Simulation summary

AgAlSe2 in P3m1, -0.75% uniaxial strain along [1-100] | HSE | V/N 21 Å^3/atom; vs experiment: unstrained AgAlSe2 (I-42d): volume 23.83 Å³/atom (diffraction)